Simulation summary

Q: What does r²SCAN give for ordered Ba1.5Sr0.5GeTe4 [Pm, no. 6]?
A: The hole mass (harmonic mean over directions) is 0.372 m_e.

Task: estimate the GGA-PBEsol result for Cu3Al2GaS6 [C2/m, no. 12] (remark: doubtful).
Answer: hole mass (harmonic mean over directions) 0.659 m_e

Task: estimate the r²SCAN result for ordered Mg0.4Cd0.6Se [R-3m, no. 166] (+1.8% shear strain between [1-100] and [11-20]).
Answer: lowest optical phonon at the zone centre (negative if imaginary) 39.77 cm⁻¹

Q: What does r2SCAN+rVV10 give for Li2ReBr4Cl2 [P-1, no. 2] (remark: not the ground state)?
A: The mean distance from Br to its 3 nearest neighbours is 2.632 Å.

Q: What does r²SCAN give for Ti2Mo2N3 [C2/m, no. 12]?
A: The density of states within about 0.2 eV of the Fermi level is 0.481 states/eV per atom.

Q: What does TM give for CaMg3H4As4 [P2, no. 3]?
A: The volume is 18.0 Å³/atom.

Q: What does r2SCAN+SOC give for SrZnSn [P63/mmc, no. 194]?
A: The density of states within about 0.2 eV of the Fermi level is 0.208 states/eV per atom.

Q: What does PET-MAD-S 1.6 (machine-learned potential) give for NbMo2Al [Ama2]?
A: The lowest optical phonon at the zone centre (negative if imaginary) is 150.9 cm⁻¹.

Experiment gives CaZn2Ge2 (I4/mmm) a volume of 19.23 Å³/atom (diffraction).
Q: What does r²SCAN give for CaZn2Ge2 [Fmmm, no. 69]?
A: The volume is 19.2 Å³/atom.

Task: estimate the r2SCAN+D4 result for ordered Mg0.25Cd0.5Hg0.25S [I-42m, no. 121] (+1% biaxial strain in the (001) plane, other dimensions held).
Answer: computed band gap 1.54 eV

Task: estimate the mBEEF result for NbCo2Cu [Fm-3m, no. 225] (+1.5% biaxial strain in the (001) plane).
Answer: volume 12.1 Å³/atom

Task: estimate the r²SCAN result for MnAgZnIn [P4mm] (-1.5% uniaxial strain along [110]).
Answer: magnetic moment 0.88 μB/atom